{"compound": "InGaO3", "space_group": "Cm, #8", "method": "PET-OMat-S+D3(BJ) (machine-learned potential)", "atomic volume [Å³/atom]": 12.4, "lab value": "InGaO3 (P63/mmc): volume 11.42 Å³/atom (diffraction)"}
{"compound": "ordered In0.5Ga0.5N", "space_group": "P-4m2, #115", "system": "uniaxial strain ε = +3% along [110]", "method": "PET-OMAD-S (machine-learned potential)", "atomic volume [Å³/atom]": 13.5}